- TiCu2MgTe4 (Amm2): CHGNet 0.3.0 (machine-learned potential) volume 29 Å^3/atom
- Mg4Eu3Sr (P4/mmm): HSE theoretical bandgap 0.0 eV
- ZnCdMgSe3 (P6_3mc), at 1.5 GPa: GLLB-SC harmonic mean of the directional hole effective masses 0.536 mₑ
- In2Ga2Te3Se3 (Cm), on the lattice of In2Ga2Te3S3: GW (G0W0@r2SCAN) theoretical minimum direct band gap 1.233 eV
- GaCr (I4_1/amd): r²SCAN (remark: not the ground state; doubtful) volume 16 Å^3/atom; vs experiment: GaCr (R-3m): volume = 13.78 Å³/atom (diffraction)
- Kr (P63/mmc): rVV10 theoretical bandgap 6.8 eV; vs experiment: Kr (solid, Fm-3m): band gap = 11.7 eV (from Wannier series limit, n=2 and 3 lines, optical exciton series)
- ZnGdAsO (P4/nmm): MACE-MPA-0 (machine-learned potential) volume 18 Å^3/atom
- AlGaCdSe3Te (P1): MS0 volume 28 Å^3/atom